Simulation summary

Y<sub>4</sub>GeBiSe<sub>2</sub> [Imma] by DFT-PBEsol -> computed electronic band gap 0.00 eV
CoAlSn [Pnma], in the CoAlGe lattice by DFT (r2SCAN) -> computed electronic band gap 0.00 eV
CoCu<sub>7</sub> [P2/m] by DFT-PBEsol -> formation energy per atom 0.06 eV/atom
ZnTe [R3m] by DFT (LDA) -> bulk elastic modulus 55 GPa; vs experiment: ZnTe (F-43m): bulk modulus 51 GPa
ordered Hf<sub>0.5</sub>Zr<sub>0.5</sub>OSe [Pmm2] by HSE06@PBE -> computed min. direct gap 1.840 eV
ordered Mg<sub>0.5</sub>Cd<sub>0.5</sub>TlF<sub>3</sub> [P4/mmm], at 3 GPa by GLLB-SC -> m<sub>h</sub>* (harmonic average over directions) 1.992 m_e
ordered Cu<sub>2</sub>HgSi<sub>0.5</sub>Ge<sub>0.5</sub>S<sub>2</sub>Se<sub>2</sub> [P1], -2.4% equibiaxial strain in (010) by PET-MAD-S 1.6 (machine-learned potential) -> average volume per atom 20.6 Å³/atom
Al2PAs [P-3m1] by DFT-PBEsol -> electronic density of states near the Fermi level (within about 0.4 eV) 0.199 states/eV per atom
Nb2VC [P63/mmc] by rSCAN (remark: doubtful: it includes the strain energy of another functional's geometry) -> formation energy per atom -0.28 eV/atom
YPd<sub>2</sub>Mg<sub>3</sub> [P6/mmm] by DFT-PBEsol -> formation energy per atom -0.51 eV/atom
ordered Mg<sub>0.25</sub>Cd<sub>0.25</sub>Zn<sub>0.5</sub>O [Pmm2] by MACE-MPA-0 (machine-learned potential) (remark: without LO-TO splitting) -> top zone-centre optical mode 517 cm^-1
LaY<sub>4</sub> [Cmmm] by DFT-PBEsol -> polycrystalline transverse sound velocity 2.161 km s⁻¹, θ<sub>D</sub>^el 225.3 K
TaNbInC [P-3m1] by hybrid DFT (HSE06) -> electronic density of states near the Fermi level (within about 0.2 eV) 0.336 states/eV per atom, G<sub>Hill</sub> 116.0 GPa, polycrystalline Young's modulus (Hill) 287.6 GPa, C11 333.1 GPa, C12 84.63 GPa, C13 128.8 GPa
MnSe [P-3m1], +1% equibiaxial strain in (0001) by rev-vdW-DF2 -> average volume per atom 22.9 Å³/atom; vs experiment: unstrained MnSe (P63mc): volume 24.70 Å³/atom (diffraction)
C<sub>18</sub>H<sub>16</sub>N<sub>2</sub>O<sub>4</sub> [P-1] by HSE06+D3 -> maximum distance from C to its first-shell neighbors 1.474 Å
MnPd<sub>4</sub>Cu [P-1] by hybrid DFT (HSE06) -> net magnetic moment μ 0.00 μB per atom
InSb4Te7 [P-3m1], +1.6% biaxial strain in the (0001) plane by HSE06+D3(BJ) -> computed electronic band gap 0.00 eV
Sc2VAsO8 [I-4], +2% uniaxial strain along [001] by hybrid DFT (HSE06) -> average volume per atom 10.5 Å³/atom
Fe5B2 [Cmmm] by PBEsol+DMFT -> maximum long-time d-shell magnetic moment in the paramagnetic phase 1.779 μB, maximum equal-time d-shell moment 2.343 μB
Ti2NbCo4Ge4 [Immm], -0.75% biaxial strain in the (010) plane by DFT (r2SCAN) -> maximum distance from Ti to its first-shell neighbors 2.749 Å, out-of-plane strain normal to (010) 0.588 %
Nb4TaC5 [I4/m] by PET-OMAD-S (machine-learned potential) -> bulk elastic modulus 276 GPa
RbIBr2 [R-3m], on the lattice of KIBr2 by PBEsol+D3 -> m<sub>h</sub>* (harmonic average over directions) 1.435 m_e
SrZn<sub>2</sub>F<sub>6</sub> [C2/m] by SevenNet-0 (machine-learned potential) -> average volume per atom 15.4 Å³/atom
InSe, sheet by DFT (r2SCAN) -> effective mass of electrons 0.20 m_e